[r2SCAN meta-GGA] monoclinic NpNi2 [C2/m], substitutional La impurity at the Np site, site fraction 1/12 (remark: doubtful: it includes the strain energy of another functional's geometry): energy of substitution = -0.62 eV
[r2SCAN meta-GGA] tetragonal PdFeOTe (100) surface [P4/nmm], 7.7 Å thick layer: net magnetic moment μ = 0.93 μ_B/atom
[r2SCAN meta-GGA] Ta3WCo8 [P3m1], neutral Ta vacancy (next to 12 Co, 3 Ta and 1 W), 36-atom cell: D(E) averaged from about 0.4 eV below to about 0.4 eV above EF = 1.063 states/eV per atom, spin polarization near the Fermi level = -26.04 %, total spin magnetic moment of the cell = 37.04 μ_B, maximum atom-resolved spin moment = 1.687 μ_B
[DFT (PBEsol)] tetragonal ordered CaSe0.8Te0.2 (001) surface [I4/m], 6.0 Å thick layer: conduction band minimum below the vacuum level = 2.75 eV
[PET-OMat-S (machine-learned potential)] RbBr4 [P1], I substituting for Br (site 1 of 8), 1 in 24: energy of substitution = 0.26 eV
[DFT-LDA] orthorhombic LiCaSb (001) surface [Pnma], 4.1 Å thick layer: specific surface energy = 0.79 J/m2
[DFT (PBEsol)] orthorhombic FeP4 (110) surface [C2221], 8.9 Å thick layer: specific surface energy = 1.39 J/m2
[vdW-DF3-opt1] tetragonal MoNi2 (001) surface [I4/mmm], 21.5 Å thick layer: specific surface energy = 2.53 J/m2
[r2SCAN meta-GGA] wurtzite ZnO, substitutional Te impurity at the Zn site, site fraction 1/18: energy of substitution = 4.74 eV
[DFT (PBEsol)] rhombohedral Sc4IrCoNi2 (11-20) surface [R-3m], 6.6 Å thick layer: WF = 3.87 eV
[HSE06 hybrid DFT] perovskite CaNbO3 (100) surface, 5.6 Å thick layer: D(E) averaged from about 0.2 eV below to about 0.2 eV above EF = 0.319 states/eV per atom
[N12] tetragonal Li2PtF6 [P42/mnm], neutral interstitial H, cell size N_atoms = 36: total spin magnetic moment of the cell = 1 μ_B, maximum atom-resolved spin moment = 0.316 μ_B
[HSE06 hybrid DFT] triclinic BaAu11Zn [P-1]: D(E) averaged from about 0.4 eV below to about 0.4 eV above EF = 0.240 states/eV per atom
[DFT (PBEsol)] ordered W0.5Mo0.5, (111) slab, thickness ~7 Å, Ru replacing the outermost W atoms: average nearest-neighbor distance ⟨dNN⟩ = 2.557 Å, out-of-plane distance between the outermost atoms = 5.754 Å, nearest-neighbour separation between a substitutional atom and the host film = 2.441 Å
[DFT (PBEsol)] hexagonal SrCuAs [P-6m2]: D(E) averaged from about 0.2 eV below to about 0.2 eV above EF = 0.250 states/eV per atom, Fermi velocity averaged over the Fermi surface = 3.502 10⁵ m/s, Hill shear modulus = 42.26 GPa, polycrystalline Young's modulus (Hill) = 104.3 GPa, C11 = 148.5 GPa, C12 = 47.98 GPa
[r²SCAN+SOC] GeSbTe3, substitutional S impurity at the Te site (next to 1 Ge and 2 Sb) in a sheet, 4.17% S substitution (remark: doubtful): WF = 5.05 eV
[r2SCAN meta-GGA] cubic Al5Se8 (001) surface [F-43m], 5.2 Å thick layer: specific surface energy = 0.10 J/m2
[DFT (PBEsol)] Ba2YOsO6 [Fm-3m], Zr substituting for Y, 1 in 4 (remark: not the ground state): D(E) averaged from about 0.4 eV below to about 0.4 eV above EF = 0.305 states/eV per atom, spin polarization near the Fermi level = 9.88 %, total spin magnetic moment of the cell = 9.878 μ_B
[HSE06 hybrid DFT] Co3Pt2Ni4 [C2/m], (110) surface, 9.7 Å film (remark: doubtful: it includes the strain energy of another functional's geometry): specific surface energy = 1.66 J/m2
[r2SCAN meta-GGA] triclinic HgTl4S2 (100) surface [P-1], 3.9 Å thick layer: conduction band minimum below the vacuum level = 3.07 eV
[HSE06 hybrid DFT] Zr4NiBi2 [I4/mcm], (101) surface, 9.2 Å film: D(E) averaged from about 0.2 eV below to about 0.2 eV above EF = 0.625 states/eV per atom
[r²SCAN+rVV10] monoclinic Nb2W2S5Se3 [Cm], neutral Se vacancy defect (site 3 of 3), cell size N_atoms = 24: D(E) averaged from about 0.4 eV below to about 0.4 eV above EF = 0.428 states/eV per atom
[HISS] palmierite-type Ba3V2O8, substitutional Te impurity at the vanadium site, 12.5% Te substitution (remark: doubtful: the cells may differ in a second way, such as a distortion that only some of them made, so their differences needn't come from the stated change): calculated widest DOS gap near the Fermi level EF = 2.942 eV, calculated ε(lowest unoccupied) − ε(highest occupied) = 2.564 eV; vs measured: undoped Ba3V2O8 (rhombohedral, R-3m): optical gap 4.0 eV (fundamental absorption boundary, optical absorption)
[HSE06 hybrid DFT] orthorhombic BiSb3Te6 [Imm2]: calculated VBM–CBM gap = 0.00 eV; vs measured: BiSb3Te6 (alloy, R-3m): band gap 0.17 eV (FTIR absorption edge)
[HSE06 hybrid DFT] monoclinic SrS2 (010) surface [C2/c], 11.2 Å thick layer: calculated Eg^dir = 2.395 eV
[HSE12] rhombohedral ordered Mg0.5Cd0.5Te (11-20) surface [R3m], 6.9 Å thick layer: E_vac − E_VBM = 6.11 eV
[r2SCAN meta-GGA] orthorhombic HfMoO4 [Cmmm]: lattice constant a = 6.700 Å, lattice parameter b = 6.714 Å, cell parameter along the c axis = 3.210 Å
[GAM] orthorhombic SnSi4C2Ge3 (100) surface [Imm2], 3.5 Å thick layer: calculated VBM–CBM gap = 1.08 eV
[TPSS] rhombohedral MgMnC2O6 [R-3]: maximum atom-resolved spin moment = 4.503 μ_B
[r2SCAN meta-GGA] In3Ga2P2As3 [Cm]: calculated VBM–CBM gap = 0.25 eV
[PET-OMat-S (machine-learned potential)] rock salt HfN [Fm-3m], substitutional Ga impurity at the Hf site, site fraction 1/16: energy of substitution = 4.20 eV
[DFT (PBEsol)] Bi3InS6 [P21/m], (010) surface, 6.0 Å film: specific surface energy = 0.55 J/m2